| Compound | Space group | Case | Theory | Remark | Result | lab value |
|---|---|---|---|---|---|---|
| ErPt2 Laves phase | - | Zr on the Er site (ZrEr), 1 in 8 | DFT-PBEsol | not the ground state | lattice parameter a 7.561 Å; doped-site bond distance d_avg, averaged over the 16 nearest neighbours 3.147 Å; volume change per atom -0.781 % | - |
| FeAuZn | P4/nmm | Mo on the Fe site (MoFe), 1 in 8 | hybrid DFT (HSE06) | - | substitution energy 1.0 eV | - |
| LiNbO3-type ZnSnO3 | R3c | Bi substituting for Zn, 1 in 8 | DFT-PBEsol | - | substitution energy 2.3 eV | - |
| NiCu2Ru6 | Immm | - | vdW-DF3-opt1 | doubtful: it includes the strain energy of another functional's geometry | energy of mixing ΔE_mix (reference states: NiCu8 and NiRu8, both in space group I4/mmm) 50.50 meV per atom | - |
| BaMgAu | P4/nmm | - | r2SCAN+SOC | - | density of states within about 0.2 eV of the Fermi energy 0.709 states/eV per atom | - |
| LiRhGa2 | Fm-3m | Pd substituting for Rh, 1 in 8 | DFT (LDA) | - | density of states within about 0.4 eV of the Fermi energy 0.360 states/eV per atom | - |
| TaMoN | P4/nmm | Co on the Ta site (CoTa), 1 in 8 | hybrid DFT (HSE06) | - | density of states within about 0.4 eV of the Fermi energy 0.244 states/eV per atom; degree of spin polarisation around EF -9.68 %; total spin moment ms of the cell 3.285 μB; max. atomic spin moment ms 2.321 μB | - |
| (101)-oriented Ti2WGe2 surface | P4/mbm | 12.3 Å film | PET-OMat-S (machine-learned potential) | - | surface energy σ 2.0 J m⁻² | - |
| corundum-type gallium(III) oxide | - | - | DFT-PBEsol | - | mean atomic volume 10 Å3/atom | Ga2O3 (C2/m): volume 10.44 Å³/atom (273 K, diffraction) |
| La2AuZnSi2 | P-6m2 | - | PET-OMAD-S (machine-learned potential) | - | heat of formation -0.8 eV/atom | - |
| Nb2FeB2 | P4/mbm | neutral vacancy on the B sublattice (VB), 30-atom cell | PBEsol+DMFT | - | largest lasting magnetic moment of any d shell in the paramagnetic regime 1.588 μB; largest instantaneous d-shell moment m_inst 2.180 μB | - |
| (100)-oriented ordered Mg0.2Cd0.4Hg0.4Se surface | I-4m2 | 8.6 Å film | hybrid DFT (HSE06) | doubtful: it includes the strain energy of another functional's geometry | surface energy σ 0.3 J m⁻² | - |
| beta-molybdenum digermanide | I4/mmm | Ni on the Ge site (NiGe), 1 in 18 | OFR2 | - | density of states within about 0.4 eV of the Fermi energy 0.420 states/eV per atom | - |
| molybdenum diphosphide | Cmc21 | Rh on the Mo site (RhMo), 1 in 12 | optB88-vdW | doubtful: it includes the strain energy of another functional's geometry | substitution energy 1.1 eV | - |
| (100)-oriented Pt4Ni3Sn surface | I4/mmm | 5.8 Å film | hybrid DFT (HSE06) | doubtful: it includes the strain energy of another functional's geometry | surface energy σ 1.7 J m⁻² | - |
| KScTi2O6 | C2/c | - | hybrid DFT (HSE06) | - | calculated smallest valence-to-conduction band gap at the same k-point 5.084 eV | - |